DFT results

Al₂InN₃ [Cm] | DFT-PBE | me*: 0.21 m0
ordered ZnSn₀.₅Ge₀.₅O₃ [R3], +2.25% biaxial strain in the (0001) plane, other dimensions held | GLLB-SC | me*: 0.24 m0
As₆Ga₅In [R3], on the lattice of InGa5P6 | DFT-PBEsol | me*: 0.11 m0
Al₂O₆SrTi [R32] | DFT-PBE | me*: 1.35 m0
K₂PtBr₄ (potassium tetrabromoplatinate(II)) [P4/mmm], +2.4% biaxial strain in the (001) plane | DFT-r2SCAN | me*: 0.79 m0
LiH4CoO4 [P-1] | optB86b-vdW (remark: doubtful) | me*: 1.88 m0
CaMg2PBi [P3m1], +2.4% biaxial strain in the (11-20) plane | DFT-PBEsol (remark: doubtful) | me*: 0.11 m0
ordered GeS₀.₁₂₅Se₀.₈₇₅ [Pm], -1.5% biaxial strain in the (001) plane | DFT-PBE | me*: 0.21 m0
ordered PbS₀.₂Se₀.₈ [Immm], +3.6% uniaxial strain along [001], other dimensions held | DFT-r2SCAN | me*: 0.16 m0
10H-zinc sulfide, -0.5% uniaxial strain along [11-20] | DFT-PBEsol | me*: 0.17 m0 [lab value: unstrained ZnS (F-43m): electron mass = 0.2 m_e (infrared cyclotron resonance in pulsed fields)]
HgTe [P3221], +2% biaxial strain in the (0001) plane | PBE+D3(BJ)-ATM+SOC | me*: 0.41 m0 [lab value: unstrained HgTe (zincblende, F-43m): electron mass = 0.03 m_e (300 K, density-of-states)]
GaInO₇Zn₄ [P6₃/mmc], +2.4% biaxial strain in the (0001) plane | DFT-r2SCAN | me*: 0.20 m0